DFT results

Calculations on TiTa (space group P-6m2) with EAM (force field) yield a volume of 18 Å³ per atom. With PET-OMat-S (machine-learned potential), we obtain for Pb7S4Se3 (space group #166) (R-3m order with 43% unlike pairs) a volume of 28 Å³ per atom. With DFT (PBE), we obtain for γ′-Fe3NPd a volume of 11 Å³ per atom. With PBE+D3(BJ), we obtain for MoNbS3Se (space group #156) a volume of 19 Å³ per atom. With DFT (r2SCAN), we obtain for ordered Ge0.5Si0.5O2 (space group #150) (-2.4% biaxial strain in the (0001) plane) a volume of 16 Å³ per atom. With PET-OMat-S (machine-learned potential), we obtain for Ni9Ga3C (nickel gallium carbide) (space group #123) (+0.75% biaxial strain in the (001) plane) a volume of 11 Å³ per atom. Calculations on NbSSe (space group #156) with PBE+D3(BJ) yield a volume of 19 Å³ per atom. With DFT (PBEsol), we obtain for V4GaAlB4 (vanadium gallium aluminum boride) (space group #65) a volume of 10 Å³ per atom. Calculations on In5Sn intermetallic (space group #12) (+0.75% biaxial strain in the (010) plane) with PET-OMat-S (machine-learned potential) yield a volume of 28 Å³ per atom. Calculations on mercury thiogallate (space group #111) with PET-OMAD-S+D3(BJ) (machine-learned potential) yield a volume of 21 Å³ per atom. Experimentally, HgGa2S4 (I-4) has a volume of 22.21 Å³/atom (diffraction). Calculations on tellurium-I with PBE+D3(BJ) yield a volume of 32 Å³ per atom. When it is measured, the volume is 33.77 Å³/atom (diffraction). With DFT (PBEsol), we obtain for Ag3Sb (silver antimonide) (space group #59) (+2% biaxial strain in the (010) plane) a volume of 19 Å³ per atom. As measured, unstrained Ag3Sb (Pmmn) has a volume of 19.03 Å³/atom (diffraction). With DFT (PBEsol), we obtain for Ca3AsPO8 (space group R3m) (+2% uniaxial strain along [11-20]) a volume of 12 Å³ per atom. With EAM (force field), we obtain for Fe2CoNi2 intermetallic (space group #166) a volume of 11 Å³ per atom. With r2SCAN+SOC, we obtain for YRu2P2 (yttrium ruthenium phosphide) (space group #139) (-2% uniaxial strain along [001]) a volume of 15 Å³ per atom. With DFT (PBE), we obtain for FeNi5 (space group P-3m1) (at 8 GPa) a volume of 11 Å³ per atom. With DFT (PBE), we obtain for In4P3Sb (space group Amm2) (+1.2% uniaxial strain along [010]) a volume of 29 Å³ per atom. Calculations on In2HfZrSi2 (indium hafnium zirconium silicide) (space group #164) (at 2 GPa) with PET-OMAD-S (machine-learned potential) yield a volume of 18 Å³ per atom. With MACE-MPA-0 (machine-learned potential), we obtain for La2MoN2O2 (space group #187) (at 5 GPa) a volume of 16 Å³ per atom. Calculations on Hg2SSe (space group Cm) with PET-MAD-S 1.6 (machine-learned potential) yield a volume of 28 Å³ per atom. Calculations on Ge4C (space group Imma) with DFT (LDA) yield a volume of 18 Å³ per atom. Calculations on Au3Cu5Sb8 (gold copper antimonide) (space group #164) (-1% biaxial strain in the (0001) plane) with MACE-MPA-0 (machine-learned potential) yield a volume of 22 Å³ per atom. Calculations on ordered AlP0.4As0.6 (space group #160) (+1% biaxial strain in the (0001) plane) with PET-OMat-S (machine-learned potential) yield a volume of 23 Å³ per atom. Calculations on CaZnO2 (calcium zinc oxide) (space group #12) with DFT (PBEsol) yield a volume of 12 Å³ per atom. Calculations on Zr3Mo2AlN6 (space group P3m1) with DFT (PBEsol) yield a volume of 11 Å³ per atom. Calculations on cubic spinel Ge2N4Si with DFT (r2SCAN) yield a volume of 9 Å³ per atom. With PET-OMAD-S (machine-learned potential), we obtain for BaSrHf2O6 (barium strontium hafnium oxide) (space group #25) (+2.4% uniaxial strain along [001]) a volume of 14 Å³ per atom. Calculations on WRuCuAl intermetallic (space group #47) (at 2.5 GPa) with MACE-MPA-0 (machine-learned potential) yield a volume of 14 Å³ per atom. With DFT (PBEsol), we obtain for As2Se5 (space group Fdd2) a volume of 29 Å³ per atom. Calculations on ordered Cd0.5Zn0.5Te (space group #8) (+1.5% biaxial strain in the (001) plane) with bond-order (force field) yield a volume of 31 Å³ per atom. Calculations on hcp Cu (space group P63/mmc) (-0.8% biaxial strain in the (0001) plane) with r2SCAN+rVV10 yield a volume of 11 Å³ per atom. When unstrained Cu (Fm-3m) is measured, the volume is 11.58 Å³/atom (diffraction). Calculations on CuSi4 (copper silicide) (space group #68) with PET-MAD-S 1.6 (machine-learned potential) (remark: doubtful: it relaxed to a cell whose proportions differ from the given one's by over 8%) yield a volume of 15 Å³ per atom.